First-principles data

With r²SCAN+rVV10, we obtain for the zirconium tin telluride ZrSnTe [P4/nmm] a ΔH_f of -0.83 eV per atom. Calculations on the titanium oxide Ti₂O [R3] with r2SCAN yield a ΔH_f of -1.97 eV per atom. With r²SCAN+rVV10, we obtain for the rubidium barium lanthanum telluride RbBa₂LaTe₄ [P2₁/m] a ΔH_f of -1.87 eV per atom. Calculations on Rb2Hg3F9 [P-3m1] with r2SCAN yield a ΔH_f of -1.93 eV per atom. Calculations on LiOH·H₂O [Cm] with r²SCAN+rVV10 yield a ΔH_f of -1.31 eV per atom. Measurements on LiOH(H2O) (C2/m) find a formation enthalpy of -188.77 kcal/mol, or -1.3643 eV/atom (single crystal, 298 K). Calculations on Rb2LiInF6 [Fm-3m] with r2SCAN yield a ΔH_f of -3.03 eV per atom. With r²SCAN+rVV10, we obtain for CsC₂N₃ [C2] a ΔH_f of -0.26 eV per atom. Calculations on the nickel iron oxide NiFe₂O₄ [Cmc2₁] with r²SCAN+U yield a ΔH_f of -1.53 eV per atom. Measurements on NiFe2O4 (alloy, Fd-3m) find a formation enthalpy of -1071 kJ/mol (298.15 K, assessed experimental thermochemistry). With r2SCAN, we obtain for the lithium titanium oxide LiTiO₂ [C2] a ΔH_f of -2.86 eV per atom. With r2SCAN, we obtain for the lithium zirconium nitride Li₅ZrN₃ [Imm2] a ΔH_f of -0.92 eV per atom. With r2SCAN, we obtain for the rhodium zirconium niobium selenide RhZrNb₂Se₆ [P6₃22] a ΔH_f of -1.03 eV per atom. Calculations on LiBaLaWO₆ [I4̄] with r2SCAN yield a ΔH_f of -2.97 eV per atom. With r²SCAN+rVV10, we obtain for H₂SO₄ [C2/c] a ΔH_f of -1.23 eV per atom. When H2SO4 (phase not stated) is measured, the formation enthalpy is -193.1 kcal/mol (from rhombic sulfur and gaseous elements). With r2SCAN, we obtain for Ba2AlRuO6 [P-3m1] a ΔH_f of -2.56 eV per atom. Calculations on Rb2Ac3AsS4 [P63/mmc] with r²SCAN+rVV10 yield a ΔH_f of -2.06 eV per atom. Calculations on CsMgFeP2 [P21/c] with r²SCAN+rVV10 yield a ΔH_f of -0.58 eV per atom. Calculations on the gadolinium beryllium oxide Gd₂Be₂O₅ [C2/c] with PBE yield a ΔH_f of -3.06 eV per atom. Calculations on the samarium oxide Sm₂O₃ [R3̄c] with HSE06 yield a ΔH_f of -3.51 eV per atom. Measurements on Sm2O3 (phase not stated) find a formation enthalpy of -437.9 kcal/mol (298 K). Calculations on the thallium cadmium iodide Tl₄CdI₆ [P4/mnc] with r²SCAN+rVV10 yield a ΔH_f of -0.74 eV per atom. With r2SCAN, we obtain for YPt2Sn2 [P21/m] a ΔH_f of -0.87 eV per atom. Calculations on RbLiTeO3 [P63] with PBE yield a ΔH_f of -1.49 eV per atom. With r²SCAN+rVV10, we obtain for CdGeP₂ chalcopyrite a ΔH_f of -0.16 eV per atom. In experiments on it, the formation enthalpy is -97.2 kJ/mol. With r2SCAN, we obtain for the cesium silver lanthanum fluoride Cs₂AgLaF₆ [Fm3̄m] a ΔH_f of -3.15 eV per atom. With vdW-DF-cx, we obtain for the terbium lutetium chloride TbLuCl₆ [P6̄] a ΔH_f of -2.42 eV per atom.